Simulation summary

| Compound | Symmetry | Case | measured | Method | Result |
|---|---|---|---|---|---|
| CsCl-type LaMg | - | -1% biaxial strain parallel to (110) | unstrained LaMg (Pm-3m): volume 31.17 Å³/atom (diffraction) | PBEsol | cell volume per atom 30.5 A^3/atom |
| ScAlN<sub>2</sub> | P-3m1, No. 164 | - | - | LDA | theoretical band gap E<sub>g</sub> 0.23 eV |
| InGaAl2N4 | Pm | +2.4% biaxial strain in the (010) plane | - | HSE06@PBE | theoretical band gap E<sub>g</sub> 2.46 eV |
| B2 TiZn | Pm-3m, No. 221 | - | a = 3.146 Å (B2 (CsCl type)) | PBEsol | mass per unit volume 6.322 g/cm³; mean NN distance 2.683 Å; unit-cell parameter a 3.098 Å; avg. NN distance at the Ti site (8 neighbors) 2.683 Å |